Simulation summary

ordered Sr0.5Ca0.5H2, (010) thin film, thickness: approx. 14 Å, indexing: ordered cell
functional: DFT-PBEsol
ionization energy: 3.87 eV

LiCaN [Pnma], (010) surface, 3.6 Å film
functional: DFT-r2SCAN
ionization energy: 2.41 eV

TiO2 (titanium(IV) oxide) [Pnma], (001) facet, thickness t = 18.0 Å
functional: SCAN
ionization energy: 6.92 eV
experimental value: TiO2 (P42/mnm): ionisation energy 7.57 eV (single crystal, (001) face, UPS work function plus XPS valence-band edge)

ordered Ge0.5Si0.5O2(010) slab [Cmmm], thickness t = 9.3 Å
functional: DFT-PBE
ionization energy: 7.53 eV

In4AlGaAs6(010) slab [Cm], thickness t = 18.9 Å
functional: DFT-PBEsol
ionization energy: 4.85 eV

ordered Cs0.5Na0.5Cl(11-20) slab [R-3m], thickness t = 11.1 Å
functional: DFT-PBE
ionization energy: 5.60 eV

rocksalt calcium monotelluride(001) slab, thickness t = 18.9 Å
functional: DFT-PBEsol
ionization energy: 4.63 eV

PbSnSSe(11-20) slab [R3m], thickness t = 6.3 Å
functional: PBE0@PBE
ionization energy: 4.80 eV

ordered W0.5Mo0.5O3 [Pm], atomically thin sheet, 1-layer slab
functional: HSE06@PBE
remark: doubtful
ionization energy: 9.26 eV

LaAsTe(010) slab [Pnma], thickness t = 8.3 Å
functional: PBEsol+D3
ionization energy: 4.08 eV

In5GaN6 [P31m], (10-10) surface, 10.4 Å film
functional: DFT-HSE06
ionization energy: 5.69 eV

ZrGeO4 (zirconium orthogermanate) [Cmmm], (010) facet, thickness t = 6.8 Å
functional: HSE06@PBE
ionization energy: 8.82 eV

rhombohedral moly disulfide, atomically thin sheet, 1-layer slab
functional: r2SCAN+rVV10
ionization energy: 6.14 eV
experimental value: MoS2 (2H monolayer, P63/mmc): ionisation energy 6.02 eV (monolayer, UPS)

SrCaCu2Sb2 [P-3m1], (11-20) surface, 9.0 Å film
functional: DFT-PBEsol
ionization energy: 3.41 eV

LiH (lithium hydride) [Fm-3m], (110) facet, thickness t = 7.0 Å
functional: HSE03
ionization energy: 4.66 eV

InGaSe2 [C2/m], sheet, 2 layers
functional: HSE06@PBE
ionization energy: 5.66 eV

GaInAsSb(11-20) slab [P3m1], thickness t = 4.4 Å
functional: DFT-PBE
ionization energy: 5.20 eV

zincblende aluminium antimonide(110) slab, thickness t = 15.4 Å
functional: rSCAN
ionization energy: 5.11 eV
experimental value: ionisation energy 5.22 eV (single crystal, (110) face, 2e+17 carriers per cm³, 300 K, p-type, photoemission threshold)

WSSe [R3m], atomically thin sheet, N = 3 layers
functional: SCAN
remark: doubtful
ionization energy: 5.85 eV

Si2CGe(100) slab [Pmn21], thickness t = 6.7 Å
functional: DFT-PBEsol
ionization energy: 4.89 eV

AlBAs2(11-20) slab [R3m], thickness t = 9.1 Å
functional: DFT-HSE06
ionization energy: 5.32 eV

LiBeP(100) slab [P4/nmm], thickness t = 7.2 Å
functional: DFT-PBE
ionization energy: 4.33 eV

GeCrTe3 [R-3], atomically thin sheet, 1-layer slab
functional: PBE+D3(BJ)
ionization energy: 4.81 eV

Cs2Au2Br3Cl3(110) slab [Fmm2], thickness t = 16.1 Å
functional: DFT (LDA)
remark: doubtful: the k-mesh, or the interpolation on it, may be too coarse
ionization energy: 6.69 eV